Calculated properties

With HSE06, we obtain for monoclinic HgZnSSe (space group Cm) a volume of 24.5 Å³ per atom.
With PBEsol, we obtain for tetragonal Cu$_{2}$InGaS$_{4}$ (space group I$\bar{4}$2m) (at p = 6 GPa) a volume of 18.3 Å³ per atom.
With r²SCAN, we obtain for rhombohedral ZrSiC$_{2}$ (space group R3m) a volume of 13.3 Å³ per atom.
With optPBE-vdW, we obtain for rhombohedral S ((11$\bar{2}$0) plane strained biaxially by -2.25%) a volume of 24.3 Å³ per atom. In the lab, unstrained S (R-3) shows a volume of 24.10 Å³/atom (diffraction).
With r²SCAN, we obtain for orthorhombic LaNi (space group Cmcm) ((001) plane strained biaxially by -2%) a volume of 22.4 Å³ per atom.
Calculations on cubic TaZn$_{7}$ (space group Fm$\bar{3}$m) (under uniaxial strain of +3% in the [111] direction) with r²SCAN yield a volume of 15.0 Å³ per atom.
With MACE-MPA-0 (machine-learned potential), we obtain for Ta6Nb6PdPt3 (space group R3) a volume of 17.3 Å³ per atom.
With GFN1-xTB (tight binding), we obtain for trigonal Nb$_{2}$W$_{2}$S$_{7}$Te (space group P3m1) a volume of 16.6 Å³ per atom.
With MACE-MPA-0 (machine-learned potential), we obtain for Re3Si (space group Fm-3m) a volume of 14.2 Å³ per atom.
With r²SCAN, we obtain for monoclinic Ni$_{3}$AlZn$_{2}$Ga (space group C2/m) ((010) plane strained biaxially by -0.8%) a volume of 12.9 Å³ per atom.
Calculations on ScMgAg2Au3 (space group C2) with r²SCAN yield a volume of 18.4 Å³ per atom.
Calculations on monoclinic Cu$_{3}$In$_{2}$ (space group C2/m) with PET-OMAD-S (machine-learned potential) yield a volume of 15.7 Å³ per atom.
Calculations on orthorhombic Fe$_{5}$Pt$_{4}$Pd (space group Pmmm) (at p = 8 GPa) with PBEsol yield a volume of 12.9 Å³ per atom.
With r²SCAN, we obtain for triclinic Rb$_{2}$PbHfSe$_{4}$ (space group P$\bar{1}$) (P2/m-type ordering) a volume of 30.5 Å³ per atom.
With SevenNet-0 (machine-learned potential), we obtain for Nb3Ga4 (space group Immm) a volume of 16.7 Å³ per atom.
With r²SCAN, we obtain for Mn6Te5S (space group R3) (+0.8% uniaxial strain along [11-20]) a volume of 23.3 Å³ per atom.
Calculations on triclinic C$_{13}$H$_{6}$S$_{12}$ (space group P$\bar{1}$) (at p = 0.5 GPa) with rVV10 yield a volume of 14.5 Å³ per atom. Experimentally, C13H6S12 (P-1) at ambient pressure has a volume of 15.35 Å³/atom (150 K, diffraction).
With OFR2, we obtain for WPt5 (space group P4/mmm) (at 16 GPa) a volume of 14.4 Å³ per atom.
With r²SCAN, we obtain for hexagonal VZnGa (space group P6$_{3}$/mmc) a volume of 14.3 Å³ per atom.
With rev-vdW-DF2, we obtain for trigonal Hf$_{2}$TiSe$_{3}$Te$_{3}$ (space group P3m1) a volume of 26.3 Å³ per atom.
With LDA, we obtain for CBr4 (space group I-42m) a volume of 25.6 Å³ per atom. In experiments on CBr4 (C2/c), the volume is 31.88 Å³/atom (diffraction).
With PBEsol, we obtain for tetragonal RbHg$_{4}$Bi$_{3}$ (space group P4/mmm) a volume of 32.0 Å³ per atom.
With LDA, we obtain for tetragonal Ba$_{4}$Mg$_{3}$Zn (space group P4/mmm) ((001) plane strained biaxially by +2.4%) a volume of 36.0 Å³ per atom.
With HSE06, we obtain for LuI3O9 (space group P21/c) a volume of 15.8 Å³ per atom.
Calculations on MgAuSn2 (space group Cmcm) with LDA yield a volume of 22.6 Å³ per atom.
With HSE12, we obtain for MgCdCu3Sn (space group P63mc) a volume of 16.6 Å³ per atom.
Calculations on tetragonal Al$_{2}$SiSe (space group I$\bar{4}$2d) (at p = 4 GPa) with SCAN yield a volume of 22.1 Å³ per atom.
With PBEsol, we obtain for tetragonal CoRu$_{2}$Cu (space group P4/mmm) a volume of 12.1 Å³ per atom.
Calculations on Y6ScInN8 (space group P2/m) with PET-OMAD-S (machine-learned potential) yield a volume of 13.7 Å³ per atom.
Calculations on tetragonal AgAlSnTe$_{4}$ (space group I$\bar{4}$) with MACE-MPA-0 (machine-learned potential) yield a volume of 34.7 Å³ per atom.
With r²SCAN, we obtain for Mg2Pb3S3Se2 (space group Imm2) (at 8 GPa) a volume of 21.8 Å³ per atom.
With MACE-MPA-0 (machine-learned potential), we obtain for rhombohedral Nb$_{4}$Mo$_{2}$Co$_{7}$ (space group R3m) ((0001) plane strained biaxially by +1.2%) a volume of 13.7 Å³ per atom.